First-principles data

Au1 Sb4 [I4<sub>1</sub>/a]
functional: SCAN
calculated band gap: 0.00 eV

Al2 C1 N2 W5 [R-3m]
functional: DFT-r2SCAN
volume: 12.3 Å³ per atom

Cu2 Si1 Sr1 Te4 [I222]
functional: MS2
remark: doubtful: it includes the strain energy of another functional's geometry
formation energy: -0.40 eV per atom

Al5 Y4 Zn1 [Amm2]
functional: DFT (LDA)
density of states within about 0.2 eV of the Fermi level: 0.820 states/eV per atom

F2 O1 Sb2 Sr2 Ti2 [I4/mmm]
functional: DFT (LDA)
density of states within about 0.2 eV of the Fermi level: 0.424 states/eV per atom

O4 Rb3 Rh1 [I4/mmm], -1% uniaxial strain parallel to [100]
functional: PBEsol+DMFT
remark: doubtful: the differences between the cells may be largely numerical noise or rounding
largest lasting moment of a d shell in the paramagnet: 0.507 μB

Li2 Sc1 Te4 Y1 [P-1]
functional: DFT-r2SCAN
electron effective mass: 0.37 electron masses

ordered W<sub>0.5</sub>Mo<sub>0.5</sub>Se<sub>0.75</sub>Te<sub>1.25</sub> [Cm]
functional: rev-vdW-DF2
volume: 23.5 Å³ per atom

In7 Te1 [Fm-3m], -0.8% uniaxial strain parallel to [111]
functional: DFT-r2SCAN
mean distance to the nearest neighbour: 3.385 Å
shortest distance from Te to its first shell of neighbours: 3.385 Å

Cs2 I4 O2 U1 [C2/m]
functional: BEEF-vdW
volume: 43.3 Å³ per atom

Fe1 Li2 Ni1 [P4mm]
functional: PET-OMat-S (machine-learned potential)
bulk modulus: 42 GPa

Ca2 Sn1 Te3 [P-3m1]
functional: DFT-PBEsol
formation energy: -1.17 eV per atom

Ni1 Pt3 Si8 [Pm-3m], biaxially strained by +1.2% in the (110) plane
functional: BLYP
density of states within about 0.4 eV of the Fermi level: 0.320 states/eV per atom

C12 O12 Ru4 S4 [I-43m], 4.5 GPa
functional: r2SCAN+rVV10
remark: doubtful
shortest distance from C to its first shell of neighbours: 1.139 Å
longest distance from C to its first shell of neighbours: 1.139 Å

Pt1 S7 Sn3 Te1 [R3m], +3% uniaxial strain parallel to [0001]
functional: LC-ωPBE
calculated band gap: 5.58 eV

Al2 Fe1 Ni1 [P4/mmm]
functional: EAM (force field)
remark: without LO-TO splitting
highest zone-center phonon: 277 cm⁻¹

Ge2 Ni1 Y6 [P-62m], biaxially strained by -1% in the (10-10) plane
functional: DFT (LDA)
density of states within about 0.2 eV of the Fermi level: 1.390 states/eV per atom

MnNiSi4 [P4/mmm]
functional: DFT-r2SCAN
density of states within about 0.2 eV of the Fermi level: 0.467 states/eV per atom

TiMoTaO6 [P-31c], -3% uniaxial strain along [11-20]
functional: SevenNet-0 (machine-learned potential)
volume: 11.7 Å³ per atom

2H-TaS2 [P63/mmc]
functional: optB88-vdW
volume: 19.6 Å³ per atom
experiment: volume = 19.18 Å³/atom (diffraction)

La1 P1 Rh1 Si1 [P4/nmm]
functional: DFT (LDA)
formation energy: -1.22 eV per atom

Al2 Mo1 Ti3 [P-3m1]
functional: revTPSS
density of states within about 0.2 eV of the Fermi level: 0.440 states/eV per atom

ordered FeSCl<sub>0.5</sub>I<sub>0.5</sub> [Pmm2]
functional: r2SCAN+SOC
density of states within about 0.2 eV of the Fermi level: 0.487 states/eV per atom
largest spin moment on one atom: 2.903 μB
largest orbital moment on one atom, in size: 0.091 μB

Sc2AsTe [R-3m], +2% uniaxial strain along [11-20]
functional: DFT-r2SCAN
density of states within about 0.2 eV of the Fermi level: 0.482 states/eV per atom
mean Fermi velocity: 4.528 10⁵ m/s
energy relative to the unstrained cell: 3.311 meV/atom
uniaxial stress, positive in tension: 2.242 GPa

FeZr2Ga2 [P4/mbm], on the lattice of FeTi2Ga2
functional: rSCAN
calculated band gap: 0.00 eV

Bi1 N9 [R-3]
functional: DSH
calculated band gap: 4.67 eV

Ag1 Ba1 Lu1 S3 [Cmcm], biaxially strained by -0.5% in the (001) plane
functional: DFT-HSE06
calculated band gap: 2.53 eV

Ga3 Pt2 Y2 [C2/m]
functional: DFT-r2SCAN
mean distance from the Pt site to its 10 nearest neighbours: 2.841 Å

Fe3 Mn2 Ni3 Pt2 [P4/mmm]
functional: DFT-r2SCAN
remark: doubtful
bulk modulus: 175 GPa

Pd5 Si2 [C2/c]
functional: MACE-MPA-0 (machine-learned potential)
formation energy: -0.61 eV per atom

Np1 O5 Se1, two-dimensional structure
functional: HISS
calculated band gap: 4.76 eV

Ca4 Sn1 Te5 [I4/mmm], 1.5 GPa
functional: DFT-HSE06
calculated smallest direct gap: 0.918 eV